At the DD-r2SCANH level, SrGeP2O8 (C2/m) (+2.4% biaxial strain in (001), no Poisson relaxation) shows a strong-absorption edge at α = 10 × 10⁴ cm⁻¹ of 9.166 eV, a R at 589 nm of 4.769 %, an index of refraction at 589 nm of 1.559, a 589 nm extinction coefficient of 0.000, an index of refraction at 193 nm of 1.648 and a 193 nm extinction coefficient of 0.000.
At the r2SCAN level, the scandium vanadium nickel oxide Sc2VNiO6 (P21/c) shows an enthalpy of formation of -2.96 eV atom⁻¹.
According to PET-OMAD-S (machine-learned potential), CdPbSSe (R3m) has a mean atomic volume of 23.8 A^3/atom.
According to r2SCAN, the strontium magnesium germanide SrMg4Ge3 (P4/mmm) has a mean atomic volume of 22.5 A^3/atom.
At the PBEsol level, Au2CdGeS4 (Pmn21) (remark: doubtful) shows a directionally averaged hole effective mass (harmonic mean) of 0.722 m_0.
According to rVV10, the zinc tin oxide ZnSn3O4 (I4mm) has a conduction-band effective mass of 0.39 m_0.
According to HSE06, Sc4Co2Sn5 intermetallic (C2/m) has a calculated band gap of 0.00 eV.
According to rVV10, CBr3F3Ge (C2/m) (pressurized to 1 GPa) has a conduction-band effective mass of 1.54 m_0.
According to r2SCAN, In3Ga4SbAs6 (Cm) has a lattice constant a of 18.33 Å, a unit cell dimension b of 4.177 Å, a c of 10.22 Å, a density ρ of 5.463 g/cm³, a mean nearest-neighbour (NN) spacing of 2.514 Å and an interaxial angle β in the conventional cell of 111.9 degrees.
At the r2SCAN level, Ca2Ni3Ga intermetallic (R-3m) shows a D(E) averaged from about 0.2 eV below to about 0.2 eV above E_F of 0.512 states/eV per atom, a VRH shear modulus G of 37.92 GPa, an E_VRH of 99.97 GPa, a C11 of 160.3 GPa, a C12 of 50.59 GPa and a C13 of 61.05 GPa.
According to PBEsol+DMFT, MnCN2 (P63/mmc) (remark: not the ground state) has a calculated band gap of 3.15 eV. In experiments on MnCN2 (R-3m), the band gap is 3.4 eV (powder, 295 K, N K-edge X-ray emission and absorption).
At the HSE06 level, the tungsten arsenide WAs2 (Cmc21) (remark: doubtful: it includes the strain energy of another functional's geometry) shows a ΔE relative to C2/m of 44.57 meV/atom.
At the HSE06 level, ScSH (P-6m2) shows a calculated smallest direct gap of 1.643 eV.
At the HSE06+D3(BJ) level, the tantalum platinum selenide TaPtSe4 (P2/m) (remark: doubtful: the cell's symmetry or starting geometry may have kept it from a lower structure) shows a D(E) averaged from about 0.4 eV below to about 0.4 eV above E_F of 0.339 states/eV per atom.
According to HSE06, CsLi2I3 (P-4m2) has a C33 of 19.36 GPa, a C44 of 7.79 GPa, an isotropic Poisson ratio (VRH) of 0.292, a polycrystalline longitudinal elastic wave velocity v_l of 2.410 km s⁻¹, a S-wave velocity of the polycrystalline material of 1.306 km s⁻¹ and a Θ_D (elastic) of 128.7 K.
At the SevenNet-0 (machine-learned potential) level, the zinc titanium tin oxide Zn2Ti2SnO8 (C2/m) shows a lowest zone-center optical phonon frequency (negative if imaginary) of 70.11 cm-1.
According to r2SCAN, Zn2Cd2S2SeTe (Ama2) has a directionally averaged hole effective mass (harmonic mean) of 0.285 m_0, a median of the energy distribution of optical transitions of 5.567 eV and a total-energy difference E − E(ordered C2) of 18.03 meV/atom.
At the WC level, Fe3Cu intermetallic (P4/mmm) (lattice fixed to that of Fe3Ir) shows a magnetization M of 1.89 μB per atom.
At the LDA+U level, wolframite-type NiMoO4 (P2/c) shows a largest atomic spin magnetic moment of 1.666 μB. In experiments on NiMoO4 (C2/m), the ordered moment is 1.62 μB (for Ni, 1.5 K, neutron powder diffraction).
At the r2SCAN level, PtAg3 intermetallic (Pm-3m) shows an enthalpy of formation of -0.02 eV atom⁻¹.
According to r2SCAN+D3(BJ), Ga3AlTeSe3 (P3m1) (+1% biaxial strain parallel to (0001)) has a mean atomic volume of 26.4 A^3/atom.
According to MACE-MPA-0 (machine-learned potential), BaLa2PbO6 (R-3) has a C44 of 25.88 GPa, an isotropic Poisson ratio (VRH) of 0.301, a polycrystalline longitudinal elastic wave velocity v_l of 4.508 km s⁻¹, a S-wave velocity of the polycrystalline material of 2.406 km s⁻¹ and a Θ_D (elastic) of 302.5 K.
According to r2SCAN, the tungsten rhenium sulfide W3ReS8 (P-6m2) (+1.5% biaxial strain in (0001), no Poisson relaxation) has a D(E) averaged from about 0.4 eV below to about 0.4 eV above E_F of 0.290 states/eV per atom.
According to HSE06, TaFe4Zn intermetallic (F-43m) (remark: doubtful) has a polycrystalline longitudinal elastic wave velocity v_l of 4.386 km s⁻¹, a S-wave velocity of the polycrystalline material of 2.061 km s⁻¹ and a Θ_D (elastic) of 286.9 K.